DFT results

LiNbO3-type MgSnO3, pressure: 5 GPa / PET-OMat-S (machine-learned potential) / H − H(R32): -13.76 meV per atom
PbSi3C4 (space group Amm2), Amm2 order / GFN1-xTB (tight binding) / calculated electronic band gap: 1.6 eV
FePd2Pt (space group Fmmm), ferromagnetic (001) sheets with alternating magnetization / DFT-r2SCAN / magnetic moment: 0.0 μB/atom
SnPbBr4 (space group P2/m), +1.8% shear strain between [010] and [001] / SCAN / directionally averaged hole effective mass (harmonic mean): 0.952 m_e
Co2NiCu (space group I4/mmm) / AM05 / DOS within ~0.2 eV of EF: 1.178 states/eV per atom / average band velocity magnitude at EF: 2.637 10⁵ m/s / spin polarization around the Fermi energy: -71.32 % / largest on-site spin moment: 1.585 μB
HfNbGe2O8 (space group P-4m2), pressure: 1.5 GPa / DFT-PBE / cell length a: 3.481 angstrom / unit-cell edge length c: 10.71 angstrom / density: 6.970 g/cm³ / average distance from each atom to its closest neighbor: 1.953 angstrom / smallest first-neighbour distance of hafnium: 1.994 angstrom / maximum first-shell Hf–neighbour separation r_max: 1.994 angstrom
Co3NiSi8 (space group R-3m), at 5 GPa / DFT-PBE / cell length a: 3.759 angstrom / unit-cell edge length c: 36.91 angstrom / density: 5.074 g/cm³ / average distance from each atom to its closest neighbor: 2.282 angstrom / smallest first-neighbour distance of silicon: 2.260 angstrom / maximum first-shell Si–neighbour separation r_max: 2.670 angstrom
WSeS (space group P-6m2), uniaxially strained by -2.25% along [11-20] / PBE+D3(BJ) / V/N: 18 A^3/atom
ordered CdS0.5Se0.5 (space group P-4m2), (001)-plane biaxial strain: -3% / PET-OMat-S (machine-learned potential) / V/N: 27 A^3/atom
Co3Pt2 (space group C2/m) / r2SCAN+rVV10 / magnetic moment: 1.3 μB/atom
ordered Ge2.5Si0.5N4 (space group R-3m), (10-10)-plane biaxial strain: +1% / HSE06@PBE / calculated electronic band gap: 3.2 eV
ordered Cd0.5Zn0.5S0.5Se0.5 (space group R3m) / DFT-PBE (remark: without LO-TO splitting) / highest Γ-point phonon frequency: 283 cm-1
TiSn4S9Se (space group P3m1) / PBE+D3(BJ) / density: 4.482 g/cm³ / average distance from each atom to its closest neighbor: 2.556 angstrom / cell length a: 3.627 angstrom / unit-cell edge length c: 28.96 angstrom / average Ti-site bond length (6 nearest neighbors): 2.523 angstrom
ordered In0.5Al1.5S3 (space group Cm) / DFT-PBEsol / formation energy per atom: -0.9 eV per atom
TiSiC2 (space group P3m1) / PET-OMat-S (machine-learned potential) / K0: 175 GPa
beta-GaS (space group P6_3/mmc), (0001)-plane biaxial strain: +3% / PBE+D3 / V/N: 23 A^3/atom; vs measured: unstrained GaS (P63/mmc): volume 21.57 Å³/atom (diffraction)
CsVBr3 (space group P6_3/mmc), under biaxial strain of +4.5% in the (10-10) plane, other dimensions fixed / DFT-PBEsol (remark: not the ground state; without LO-TO splitting) / highest Γ-point phonon frequency: 270 cm-1
KNaCl2 (space group P-3m1), +0.75% biaxial strain in the (0001) plane / rev-vdW-DF2 / calculated electronic band gap: 4.8 eV
ordered Ge0.2Si0.8C (space group R3m) / PET-OMat-S (machine-learned potential) / lowest zone-center optical phonon frequency (negative if imaginary): 129.9 cm-1
AgCoAl (space group I4mm), +1.5% biaxial strain in the (001) plane / MACE-MPA-0 (machine-learned potential) / energy difference ΔE with respect to the unstrained lattice: 2.069 meV per atom / average in-plane stress (σxx + σyy)/2 (tensile > 0): 1.534 GPa
CoPt2NiSi4 (space group Pm), +0.5% biaxial strain in the (001) plane / DFT-PBEsol / DOS within ~0.2 eV of EF: 0.255 states/eV per atom / energy difference ΔE with respect to the unstrained lattice: 0.705 meV per atom / average in-plane stress (σxx + σyy)/2 (tensile > 0): 1.662 GPa
Hg2AsI (space group R3m) / PBE+D3(BJ) / formation energy per atom: -0.1 eV per atom
Co5Ge2Si3 (space group P4/mmm), at 2 GPa / DFT-r2SCAN / magnetic moment: 0.4 μB/atom
LaYPt4Ga4 (space group P4mm), (001)-plane biaxial strain: -1% / DFT-r2SCAN (remark: doubtful) / Fermi-level density of states: 0.577 states/eV per atom